r2SCAN+U+rVV10 run on LiCuO2 (space group I41/amd) finished: shear modulus = 99 GPa, Young's modulus = 242 GPa
DFT (r2SCAN) run on H5 Hf4 N1 (space group R-3m) finished: formation energy = -0.80 eV/atom
DFT (r2SCAN) run on Ba1 Mn1 Nd2 S4 Se1 (space group Pnma) finished: formation energy = -2.09 eV/atom
DFT (r2SCAN) run on B4 Fe1 Mn2 (space group Immm) finished: bulk modulus = 203 GPa
hybrid DFT (HSE06) run on Ge2 N4 Si1 (space group P21/m) finished: calculated band gap = 4.43 eV
r2SCANh run on rock-salt magnesium telluride finished: net magnetic moment = 0.00 μB/atom
r2SCAN+rVV10, for the best-conducting or the mean polarisation run on Ni1 Sc1 (space group Pm-3m) (remark: above a zero of ε1 at 2.05 eV that is too damped to count) finished: energy of the lowest plasmon for the best-conducting or the mean polarisation = 13.45 eV
hybrid DFT (HSE06) run on Na4 O5 W1 (space group P21/c) finished: calculated band gap = 5.13 eV
DFT (r2SCAN) run on Ag1 Al1 Zn2 (space group P-6m2) finished: volume = 15.6 Å³/atom
DFT (r2SCAN) run on orthorhombic tungsten phosphide finished: volume = 14.5 Å³/atom; vs observed: volume = 14.39 Å³/atom (diffraction)
DFT (r2SCAN) run on Ir1 Nb1 O16 Ti6 (space group C2/m) finished: bulk modulus = 236 GPa
a learned potential, on a structure that the potential relaxed and DFT didn't run on ScCoAl2 (space group Cmcm) finished: volume by a learned potential, on a structure that it relaxed and DFT didn't = 15.77 Å³ per atom, formation energy by a learned potential, on a structure that it relaxed and DFT didn't = -0.543 eV per atom, energy above rivals by a learned potential, on a structure that it relaxed and DFT didn't = 28 meV per atom